AgAl$_3$AsPTe$_2$ (space group I2$_1$2$_1$2$_1$, No. 24)
functional: r2SCAN meta-GGA
heat of formation: -0.52 eV/atom

beta-Si3N4 (space group P63/m)
functional: MACE-MPA-0 (machine-learned potential)
heat of formation: -1.17 eV/atom
experiment: formation enthalpy = -828 kJ/mol (powder, 298.15 K, fluorine combustion calorimetry)

Au$_2$GaSn$_2$ (space group Cmc2$_1$, No. 36)
functional: DFT (PBEsol)
heat of formation: -0.15 eV/atom

Pt2PdTe6 (space group P-31m)
functional: TM
remark: doubtful: it includes the strain energy of another functional's geometry
heat of formation: -0.36 eV/atom